First-principles data

hybrid DFT (HSE06) predicts that AlRu2Sc3 [P4/mmm] has a volume per atom of 17 Å³/atom.
DFT-PBEsol predicts that Zn2CdHgS3Se [Pm] (+1.2% biaxial strain in the (001) plane) has a volume per atom of 23 Å³/atom.
DFT (r2SCAN) gives Ga2Ag2La [I4/mmm] a volume per atom of 21 Å³/atom.
DFT (r2SCAN) gives Nb3Mo2N5 [P-6m2] a volume per atom of 11 Å³/atom.
HSE06+D3 gives BBr3 [P63/m] (under 2 GPa) a volume per atom of 27 Å³/atom. As measured, BBr3 (P63/m) at ambient pressure has a volume of 30.65 Å³/atom (diffraction).
DFT-PBEsol predicts that GaLi2Rh [P4/mmm] has a volume per atom of 13 Å³/atom. When GaLi2Rh (F-43m) is measured, the volume is 13.72 Å³/atom (diffraction).
hybrid DFT (HSE06) gives CuCsF5 [Immm] a volume per atom of 17 Å³/atom.
SevenNet-0 (machine-learned potential) gives AlGa3Ca [I4mm] (under 4 GPa) a volume per atom of 20 Å³/atom.
DFT (r2SCAN) gives TiTa2Al2 [P4/mbm] a volume per atom of 17 Å³/atom.
rVV10 predicts that SnGe3Se3Te [Pm] (-0.8% biaxial strain in the (001) plane) has a volume per atom of 27 Å³/atom.
DFT (LDA) predicts that Ga2AgZr [P4/mmm] (under 1.5 GPa) has a volume per atom of 16 Å³/atom.
r2SCAN+SOC gives Sn2PtBaSi [I4mm] a volume per atom of 24 Å³/atom.
r2SCAN+SOC gives ZnCa2Ba [P4/mmm] a volume per atom of 38 Å³/atom.
rVV10 gives Bi4SnS7 [P-3m1] (uniaxially strained by -1.2% along [11-20]) a volume per atom of 27 Å³/atom.
MACE-MPA-0 (machine-learned potential) predicts that TaNaN2 [R-3m] (under 5 GPa) has a volume per atom of 12 Å³/atom.
optPBE-vdW predicts that RhGe2 [Pnnm] has a volume per atom of 18 Å³/atom.
OFR2 gives AlGaB2N4 [Amm2] (biaxially strained by -1.6% in the (001) plane) a volume per atom of 8 Å³/atom.
MACE-MPA-0 (machine-learned potential) gives MnBaK2Br6 [P-3m1] a volume per atom of 42 Å³/atom.
DFT-PBEsol predicts that rock-salt NaF [Fm-3m] (-1.5% biaxial strain in the (111) plane) has a volume per atom of 12 Å³/atom. Measurements on unstrained NaF (Fm-3m) find a volume of 12.49 Å³/atom (341 K, diffraction).
hybrid DFT (HSE06) gives MoW2V2Ta [Amm2] a volume per atom of 15 Å³/atom.
r2SCAN+rVV10 gives Hg2Ge2N3As [C2] a volume per atom of 16 Å³/atom.
DFT (LDA) predicts that NbZr [Fd-3m] has a volume per atom of 19 Å³/atom.
DFT (LDA) gives GaN [Cmc21] a volume per atom of 12 Å³/atom. As measured, GaN (P63mc) has a volume of 11.52 Å³/atom (diffraction).
DFT-PBEsol gives CsEuS2 [P63/mmc] a volume per atom of 29 Å³/atom.